Simulation summary

Cs2SnHgCl6 in R-3 by HSEsol → mean atomic volume 31.0 Å^3/atom
Ga₄InPAs₄ in R3m by DFT (PBEsol) → mean atomic volume 23.2 Å^3/atom
NaYSSe in R3m by DFT (PBEsol) → mean atomic volume 23.5 Å^3/atom
GeC in P42/mnm by DFT (r2SCAN) → mean atomic volume 12.5 Å^3/atom
Al3BP3As in Pmm2 by r2SCAN+D3(BJ) → mean atomic volume 18.5 Å^3/atom
ZnPdAu₂ in P4/mmm by SOGGA → mean atomic volume 15.2 Å^3/atom
GaIn₂AsSb₂ in I4̄m2 by optB86b-vdW → mean atomic volume 31.2 Å^3/atom
Co₃TaTi₄ in P4/mmm, +1.6% [110] uniaxial strain by r2SCAN+rVV10 → mean atomic volume 14.0 Å^3/atom
c-boron nitride by DFT (PBEsol) → mean atomic volume 5.9 Å^3/atom; vs measured: volume 5.91 Å³/atom (diffraction)
CaSrNI in P3̄m1 by SG4 → mean atomic volume 24.1 Å^3/atom
L21 GaFe₂Mn in Fm3̄m by PET-OMat-S (machine-learned potential) (remark: not the ground state) → mean atomic volume 11.5 Å^3/atom
Cd7S3SeTe3 in R3m by PET-OMat-S (machine-learned potential) → mean atomic volume 30.8 Å^3/atom